DFT results

tetragonal zirconium silicon sulfide (ZrSiS) [P4/nmm, no. 129], biaxial ε_∥ = -1%, (110) plane; GGA-PBEsol; volume: 16.3 Å³/atom; vs lab value: unstrained ZrSiS (P4/nmm): volume 16.86 Å³/atom (diffraction)
rhombohedral Cs₅AuAsP [R-3m, no. 166], R-3m chemical order, 100% hetero-pairs; HSE; volume: 39.7 Å³/atom
tetragonal zinc lead selenide Zn₂PbSe₄ [I-42m, no. 121]; GGA-PBEsol; volume: 25.2 Å³/atom
PbSnO3 [I4/mcm], +0.75% biaxial strain in the (001) plane; GGA-PBEsol; volume: 13.6 Å³/atom; vs lab value: unstrained PbSnO3 (Fd-3m): volume 15.39 Å³/atom (diffraction)
tetragonal strontium silver sulfide SrAg₂S₂ [I4₁/amd, no. 141]; GGA-PBEsol; volume: 22.9 Å³/atom
orthorhombic Fe₅PtPdNi intermetallic [Amm2, no. 38]; MACE-MPA-0 (machine-learned potential); volume: 12.9 Å³/atom
tetragonal Ti₅WRu₄ intermetallic [P4/mmm, no. 123]; MACE-MPA-0 (machine-learned potential); volume: 14.8 Å³/atom
hexagonal indium nitride (InN) [P-6m2, no. 187]; r²SCAN; volume: 13.1 Å³/atom; vs lab value: InN (P63mc): volume 15.39 Å³/atom (diffraction)
GeWF6 [R-3]; GGA-PBEsol; volume: 15.5 Å³/atom
monoclinic CdPb₂SnTe₃S [Pm, no. 6]; GGA-PBEsol; volume: 29.5 Å³/atom
PtCo4Ni3 [Pmm2], +2% biaxial strain in the (010) plane; PET-OMat-S (machine-learned potential); volume: 11.7 Å³/atom
CaLaZn [I4mm], +1.6% uniaxial strain along [100]; vdW-DF-C09; volume: 28.7 Å³/atom
MgZn6S6Se [R3m], +2% biaxial strain in the (0001) plane; GGA-PBEsol; volume: 20.7 Å³/atom
monoclinic Sn₃Zn₃SeTe₅ [P2/m, no. 10]; r²SCAN; volume: 26.9 Å³/atom
tetragonal RuAu₆Al intermetallic [P4/mmm, no. 123]; MACE-MPA-0 (machine-learned potential) (remark: doubtful: it relaxed to a cell whose proportions differ from the given one's by over 8%); volume: 17.1 Å³/atom
monoclinic MgGeAl₂In₂Te₈ [Cm, no. 8]; MACE-MPA-0 (machine-learned potential); volume: 31.3 Å³/atom
hexagonal GdPd₂In₃ intermetallic [P6/mmm, no. 191]; HSE; volume: 21.4 Å³/atom
hexagonal Ru₇Ir₃ intermetallic [P-6m2, no. 187]; GGA-PBEsol; volume: 13.5 Å³/atom
rhombohedral chromium gallium carbide Cr₅Ga₂C₃ [R-3m, no. 166]; GGA-PBEsol; volume: 10.3 Å³/atom
tetragonal Ti₃MoAl₂ intermetallic [P4/mmm, no. 123], at 2 GPa; LAK; volume: 16.3 Å³/atom
tetragonal CdZr₂Mo intermetallic [P4/mmm, no. 123]; r²SCAN; volume: 20.3 Å³/atom
Hg6S4SeTe [P3m1], -2% uniaxial strain along [11-20]; Stillinger-Weber (force field); volume: 26.6 Å³/atom
tetragonal beryllium ruthenium silicide BeRuSi [I4mm, no. 107]; SevenNet-l3i5+D3(BJ) (machine-learned potential); volume: 10.9 Å³/atom
C2ZnN2S2 [C2/m], at 0.5 GPa; LDA; volume: 15.1 Å³/atom
AgAlSiTe4 [I-4], +1.6% uniaxial strain along [001]; r²SCAN; volume: 31.2 Å³/atom
cubic LiVPtHg intermetallic [F-43m, no. 216]; HSE; volume: 15.0 Å³/atom
triclinic C₁₄H₆Mn₂O₆ [P-1, no. 2], at 3 GPa; rVV10; volume: 10.1 Å³/atom; vs lab value: C14H6Mn2O6 (P-1) at ambient pressure: volume 12.14 Å³/atom (150 K, diffraction)
tetragonal FeGaAl intermetallic [I4mm, no. 107]; WC; volume: 12.7 Å³/atom
tetragonal CoRh₄ intermetallic [I4/m, no. 87]; BLYP (remark: doubtful); volume: 14.3 Å³/atom
TiSn2S6 [P-31m]; rev-vdW-DF2; volume: 21.9 Å³/atom
cubic potassium palladium fluoride KPdF₃ [Pm-3m, no. 221]; AM05; volume: 15.4 Å³/atom
orthorhombic ordered MgS₀.₅Te₀.₅ [Pmc2₁, no. 26]; vdW-DF3-opt2; volume: 27.7 Å³/atom